Au2BiScO4 (P-3m1), -1.5% (0001) biaxial strain
functional: AM05
calculated smallest direct gap: 1.735 eV

platinum dialuminide (I4/mmm), -2% (001) biaxial strain
functional: PW91
remark: without LO-TO splitting
top optical phonon: 425 cm⁻¹

half-Heusler HfNiSi, at 16 gigapascals
functional: MACE-MPA-0 (machine-learned potential)
volume: 14.8 Å³ per atom

rutile niobium(IV) oxide
functional: RPBE
density of states within about 0.2 eV of the Fermi level: 0.523 states/eV per atom

BaCaSn2O6 (Pm)
functional: DFT (PBEsol)
lowest optical phonon at the zone centre (negative if imaginary): -97.64 cm⁻¹

GaBSb2 (P-6m2)
functional: DFT-LDA
mean Fermi velocity: 3.864 10⁵ m/s

Mg2Cd2Se3Te (Cm), -1.2% (001) biaxial strain
functional: DFT (PBE)
calculated band gap: 0.97 eV

aluminium antimonide (F-43m), +2% (111) biaxial strain
functional: DFT (PBE)
mean electron mass: 0.16 electron masses
observed: unstrained AlSb (F-43m): electron mass 0.3 m_e (approximate)

Si, sheet
functional: GFN1-xTB (tight binding)
lowest optical phonon at the zone centre (negative if imaginary): -104.0 cm⁻¹

indium metal (R-3m)
functional: SevenNet-l3i5 (machine-learned potential)
remark: doubtful: it relaxed to a cell whose proportions differ from the given one's by over 8%
highest zone-centre vibration of the computed cell: 79.61 cm⁻¹

sodium nickelate (Cmcm), FM spin arrangement
functional: DFT-LDA
remark: doubtful: the average over energy may be far from the value at the Fermi level itself, and can even change the other way
density of states within about 0.4 eV of the Fermi level: 0.383 states/eV per atom

beryllium sulphate (I-4), uniaxial strain ε = -1% along [110]
functional: DFT (PBEsol)
lowest optical phonon at the zone centre (negative if imaginary): 171.2 cm⁻¹
mean electronic relative permittivity: 2.427
long-wavelength refractive index (mean over directions): 1.558

lead dibromide (P42/mnm)
functional: DFT (r2SCAN)
remark: doubtful
mean electron mass: 0.49 electron masses

PdTe2 (P-3m1), at 8 GPa
functional: DFT (r2SCAN)
density of states within about 0.2 eV of the Fermi level: 0.427 states/eV per atom
mean Fermi velocity: 7.558 10⁵ m/s
melting point: 1213 K
observed: PdTe2 (CdI2 type, P-3m1) at ambient pressure: melting point 740 °C

ordered Ga0.2Al0.8P (R3m)
functional: DFT-LDA
mean electron mass: 0.32 electron masses

Bi2O3 (P-3m1)
functional: RPBE
volume: 16.2 Å³ per atom
observed: Bi2O3 (P-421c): volume 16.88 Å³/atom (diffraction)